According to r2SCAN+D3(BJ), HfS2 (R-3m) has a wavenumber of the lowest-lying optical phonon at the Brillouin zone centre (negative if imaginary) of 155.6 cm^-1, a lattice thermal conductivity (κ_xx + κ_yy + κ_zz)/3 at 300 K of 13.11 W/m-K, a 300 K lattice thermal conductivity (LTC) transverse to the c axis of 18.34 W/m-K and an orientation-averaged phonon thermal conductivity at 300 K for isotopically pure material of 13.19 W/m-K.

According to optB88-vdW, WP (P63/mmc) (started as NiAs type) has a volume of 14.8 A^3/atom. Measurements on WP (Pnma) find a volume of 14.39 Å³/atom (diffraction).